DFT results

r2SCANh gives KEuPSe₄ (P2₁/m) a spin moment of Eu of 6.92 μB.
OFR2 predicts that NaCl-type sodium iodide has an energy of formation of -1.34 eV/atom. In experiments on it, the formation enthalpy is -1.49 eV/atom (298 K).
vdW-DF2 predicts that B2 zirconium cobalt (Pm-3m) has a lattice constant a of 3.259 Å. Experimentally, ZrCo (Pm-3m) has a = 3.181 Å (CsCl type).
PET-OMATPES (a learned potential that was trained on r2SCAN), at its own relaxed structure and not DFT's predicts that D022 niobium trialuminide has an energy of formation of -0.48 eV/atom.
r2SCAN+D4 predicts that LaVI5O16 (P21/c) has a lattice constant a of 7.458 Å, a lattice constant b of 18.019 Å, a lattice constant c of 12.592 Å and a cell angle β of 124.24 degrees.
revPBE gives manganese(II) titanate-I (remark: the highest polar mode's) a TO phonon at Γ of 623 cm⁻¹.
r2SCAN meta-GGA predicts that Sr₂ZnSn₂OS₆ (P-42₁m) has a volume of 25.0 Å³/atom.
RPBE predicts that rhombohedral silver tantalate (R3c) has an energy of formation of -1.84 eV/atom.
HSE06 with spin-orbit coupling gives barium zinc tungstate (Fm-3m) (on the r2SCAN structure) a calculated band gap of 4.46 eV.
r2SCANh gives caesium triborate (P2₁2₁2₁) (on the r2SCAN structure) a calculated band gap of 6.99 eV. As measured, CsB3O5 (P212121) has an optical gap of 7.42 eV (absorption edge).
B3LYP gives RbCuZrSe3 (Cmcm) a volume of 27.2 Å³/atom.
r2SCAN meta-GGA gives C14 TaMn₂ (remark: in its own antiferromagnetic order) a net moment of 0.00 μB/atom.
MS2 gives fluorite-type AuIn₂ a lattice constant a of 6.535 Å. Experimentally, it has a = 6.51 Å (CaF2 type).
HSEsol predicts that Pb₃(B₃O₇)(NO₃) (Pnma) has an energy of formation of -1.69 eV/atom.
vdW-DF-cx gives zinc-blende GaAs (F-43m) an energy of formation of -0.32 eV/atom. Measurements on it find a formation enthalpy of -72 kJ/mol (cubic).
RPBE predicts that pentaniobium trisilicide (I4/mcm) has a volume of 16.5 Å³/atom. Experimentally, Nb5Si3 (I4/mcm) has a volume of 15.91 Å³/atom (diffraction).
r2SCANh predicts that diphosphorus pentaselenide (P2₁/c) has a calculated band gap of 2.19 eV.
r2SCAN meta-GGA gives Y₂Mo₄O₁₅ (P2₁/c) a cohesive energy of 6.08 eV per atom.
DFT (PBEsol) predicts that CsDyCdSe₃ (Cmcm) has a lattice constant a of 4.216 Å and a lattice constant b of 15.855 Å. As measured, it has a = 4.242, b = 15.827, c = 11.083 Å (153 K, diffraction, on the paper's own axes).
BEEF-vdW predicts that ZrW2O8 (P213) has an energy of formation of -2.52 eV/atom.
PBE0 predicts that cubic barium titanium oxide (Pm-3m) has a bulk modulus of 187 GPa. In experiments on it, the bulk modulus is 200 GPa (cubic perovskite).
RPBE gives yttrium chromate(V) (I4₁/amd) a net moment of 0.17 μB/atom.
PBE+D3 predicts that O'3-NaNiO2 (C2/m) has a volume of 9.9 Å³/atom. When it is measured, the volume is 9.98 Å³/atom (diffraction).
r2SCAN-L gives orthorhombic palladium disulfide an energy of formation of -0.33 eV/atom. In experiments on it, the formation enthalpy is -81 kJ/mol (298 K, thermochemical tables).